MACE-MPA-0 (machine-learned potential) run on ScNi2Ga in Cmcm finished: incompressibility = 115 GPa
PET-MAD-S 1.6 (machine-learned potential) run on HfPo in Fm3̄m finished: V/N = 27.2 Å³ per atom; vs experiment: HfPo (P63/mmc): volume = 23.95 Å³/atom (diffraction)